{"formula": "ordered Ga0.75Al0.25As0.75Sb0.25", "sg": "P3m1, no. 156", "case": "(11-20)-oriented surface, 4.1 Å thick film", "xc": "PBE+D4", "valence band maximum below the vacuum level [eV]": 5.31}
{"formula": "Ge2SSe", "sg": "Pmc21", "case": "sheet, 2 layers", "experiment": "Ge2SSe (alloy, Pnma): ionisation energy 5.6 eV (XPS)", "xc": "HSE06@PBE", "remark": "doubtful", "valence band maximum below the vacuum level [eV]": 4.88}
{"formula": "MgS2", "sg": "R-3m", "case": "(11-20) surface, 15.9 Å film", "xc": "DFT (PBE)", "valence band maximum below the vacuum level [eV]": 5.16}
{"formula": "PbCdTe2", "sg": "R-3m", "case": "(11-20) surface, 8.8 Å film", "xc": "optB86b-vdW", "valence band maximum below the vacuum level [eV]": 4.86}
{"formula": "O5Ta2", "sg": "Pmmn, no. 59", "case": "(010)-oriented surface, 19.7 Å thick film", "xc": "DFT-LDA", "valence band maximum below the vacuum level [eV]": 5.81}
{"formula": "N2SiZn", "sg": "R3m, no. 160", "case": "(11-20)-oriented surface, 4.6 Å thick film", "xc": "HSE06@PBE", "valence band maximum below the vacuum level [eV]": 6.54}
{"formula": "SnSi3CGe3", "sg": "Cm", "case": "(010) surface, 3.8 Å film", "xc": "DFT (PBE)", "valence band maximum below the vacuum level [eV]": 4.90}
{"formula": "moganite (O2Si)", "case": "(001)-oriented surface, 13.7 Å thick film", "experiment": "O2Si (amorphous): ionisation energy 9.4 eV", "xc": "DFT (PBEsol)", "valence band maximum below the vacuum level [eV]": 6.75}
{"formula": "ordered Mg0.5Hg0.5Se", "sg": "P3m1, no. 156", "case": "(11-20)-oriented surface, 4.3 Å thick film", "xc": "PBE+D3", "valence band maximum below the vacuum level [eV]": 5.88}
{"formula": "β-N4Si3", "sg": "P63/m, no. 176", "case": "(0001)-oriented surface, 4.4 Å thick film", "xc": "HSE06@PBE", "valence band maximum below the vacuum level [eV]": 6.74}
{"formula": "In3Al2PAs4", "sg": "Cm", "case": "(010) surface, 4.2 Å film", "xc": "HSE03", "valence band maximum below the vacuum level [eV]": 5.70}
{"formula": "β-InSe", "case": "two-dimensional crystal, 2L", "xc": "r2SCAN+rVV10", "valence band maximum below the vacuum level [eV]": 5.95}
{"formula": "TlGaSe2", "sg": "I4/mcm", "case": "(100) surface, 11.7 Å film", "xc": "HSE06@PBE", "valence band maximum below the vacuum level [eV]": 5.85}
{"formula": "Na2LiN3O6", "sg": "Imm2", "case": "(010) surface, 5.1 Å film", "xc": "r2SCAN+rVV10", "valence band maximum below the vacuum level [eV]": 5.30}
{"formula": "SiGe", "sg": "Pmma", "case": "(100) surface, 3.9 Å film, hydrogen-capped", "xc": "DFT (PBE)", "valence band maximum below the vacuum level [eV]": 5.01}
{"formula": "polar orthorhombic HfO2", "sg": "Pca21, no. 29", "case": "(100)-oriented surface, 10.5 Å thick film", "xc": "DFT (PBE)", "valence band maximum below the vacuum level [eV]": 7.04}
{"formula": "BrINbO", "sg": "C2, no. 5", "case": "two-dimensional crystal, 2L", "xc": "DFT (PBE)", "valence band maximum below the vacuum level [eV]": 5.55}
{"formula": "epsilon-MoO3", "case": "two-dimensional crystal, layer count 1", "experiment": "MoO3 (Pnma): ionisation energy 9.5 eV", "xc": "HSEsol", "valence band maximum below the vacuum level [eV]": 9.62}
{"formula": "1T-PtSe2", "case": "two-dimensional crystal, layer count 1", "xc": "DFT (PBE)", "valence band maximum below the vacuum level [eV]": 5.59}
{"formula": "PdSeS", "sg": "Pca21", "case": "(100) surface, 5.8 Å film", "xc": "DFT (PBE)", "valence band maximum below the vacuum level [eV]": 5.36}
{"formula": "HfIn2MgO6", "sg": "P-3m1, no. 164", "case": "(11-20)-oriented surface, 5.2 Å thick film", "xc": "r2SCAN meta-GGA", "valence band maximum below the vacuum level [eV]": 5.74}
{"formula": "AsIn2N", "sg": "Pmn21, no. 31", "case": "(100)-oriented surface, 5.8 Å thick film", "xc": "DFT (PBEsol)", "valence band maximum below the vacuum level [eV]": 5.09}
{"formula": "HfO4Si", "sg": "F-43m, no. 216", "case": "(110)-oriented surface, 5.8 Å thick film", "xc": "PBE0@PBE", "valence band maximum below the vacuum level [eV]": 7.06}
{"formula": "F6Rb2Si", "sg": "Fm-3m, no. 225", "case": "(110)-oriented surface, 6.1 Å thick film", "xc": "HSE06@PBE", "valence band maximum below the vacuum level [eV]": 9.81}